Calculated properties

Within HSE06, VNCl in Cmmm, #65 (at 6 gigapascals) is found to have a calculated bandgap energy of 0.0 eV. Within PBE, AgHgAsS3 in Cc is found to have a calculated bandgap energy of 1.2 eV. As measured, it has an optical gap of 1.9 eV (at an unstated temperature). vacancy-ordered double perovskite cesium hexachlorotellurate in Fm-3m, #225 (under uniaxial strain of -1.5% in the [110] direction, other dimensions fixed) was studied in PBEsol, where its lowest q = 0 optical phonon frequency ν_opt (minus sign if imaginary) equals 43.52 cm-1, its relative permittivity εr (electronic contribution, averaged over directions) equals 3.442 and its polarization-averaged long-wavelength refractive index equals 1.855. Within LDA, NaLaSn2O6 in Fm-3m, #225 (at 10 gigapascals) is found to have a calculated bandgap energy of 2.6 eV. Mo5Ge3 in P63/mcm, #193 was studied in r2SCAN, where its calculated bandgap energy equals 0.0 eV. As measured, Mo5Ge3 (I4/mcm) has a band gap of 0 eV (metallic, no gap). cubic ZrO2 in Fm-3m was studied in PBEsol, where its ρ_calc equals 6.302 g/cm3, its mean nearest-neighbor separation equals 2.193 angstrom, its unit-cell parameter a equals 5.064 angstrom and its shortest Zr–X distance (X any atom) equals 2.193 angstrom. Measurements on ZrO2 (Fm-3m) find a density of 5.9 g/cm³ (cubic, stabilised with CaO) and a = 5.12 Å (cubic fluorite, value depends on stabiliser content). diiron arsenide in P4/nmm, #129 (NSP calculation) was studied in PBE (remark: doubtful: it includes the strain energy of another functional's geometry), where its energy relative to the ferromagnetically initialized state equals 191.1 meV per Fe atom. Sr2MnFeO6 in P4/mmm, #123 was studied in PBEsol, where its formation enthalpy equals -2.2 eV per atom. PtAuSn2 in P-3m1, #164 was studied in PBE, where its formation enthalpy equals -0.4 eV per atom. Within MACE-MPA-0 (machine-learned potential), Au2HgInSn in P-6m2, #187 is found to have a Hill shear modulus of 8.55 GPa, a VRH Young's modulus of 24.38 GPa, an elastic stiffness c11 of 60.00 GPa, an elastic stiffness c12 of 48.81 GPa, an elastic stiffness c13 of 49.14 GPa and an elastic stiffness c33 of 84.67 GPa. Within SevenNet-l3i5+D3(BJ) (machine-learned potential), Ge2ZrO6 in Immm, #71 is found to have a mean atomic volume of 10 Å3/atom. Sr2NbTiO6 in P4/mmm was studied in MACE-MPA-0 (machine-learned potential), where its elastic stiffness c44 equals 76.75 GPa, its Poisson's ratio (Voigt–Reuss–Hill average) equals 0.275, its speed of sound (longitudinal, polycrystalline) equals 7.379 km/s, its shear sound speed (polycrystalline) equals 4.113 km/s and its Debye temperature ΘD from the average sound velocity equals 580.3 K. Within r2SCAN+rVV10, LiYPCl in R3m, #160 (under biaxial strain of +2.25% in the (0001) plane, other dimensions fixed) (remark: doubtful: a control may not isolate what it is meant to, or may not be quite as described) is found to have a directional harmonic mean hole mass ⟨1/mh*⟩⁻¹ of 1.955 m0, an E_strain of 7.459 meV atom⁻¹ and a ⟨σ∥⟩ (tension positive) of 2.481 GPa. Within PBEsol, Ag6SiWO8 in R3 is found to have a calculated bandgap energy of 0.7 eV. Within r2SCAN, InCu3O2 in R-3m, #166 (under biaxial strain of +1.2% in the (0001) plane) is found to have a mean density of states in a window of roughly ±0.2 eV centred on EF of 0.047 states/eV per atom, an E_strain of 0.653 meV atom⁻¹ and a ⟨σ∥⟩ (tension positive) of 0.588 GPa. Within EAM (force field), PtAu in P-6m2, #187 (under biaxial strain of +2.25% in the (0001) plane) (remark: doubtful: it relaxed to a cell whose proportions differ from the given one's by over 8%) is found to have a mean atomic volume of 17 Å3/atom.